First-principles data

Crystal	Symmetry	Functional	Result	measured
InS	C2/m, #12	rev-vdW-DF2	calculated smallest direct band-gap energy Eg,dir 0.69 eV	InS (Pnnm): smallest direct gap = 2.45 eV (single crystal, 290 K, electroreflectance)
Mg2ZnAs2	P42mc	r2SCANh	net magnetization 0.0 μ_B/atom	-
Pd₆Co₂Fe (21̄1̄1)	P3̄1m, #162	DFT (r2SCAN)	surface energy 1.5 J/m^2	-
Ga₃CdLa₄	Cm, #8	DFT (r2SCAN)	K0 47 GPa	-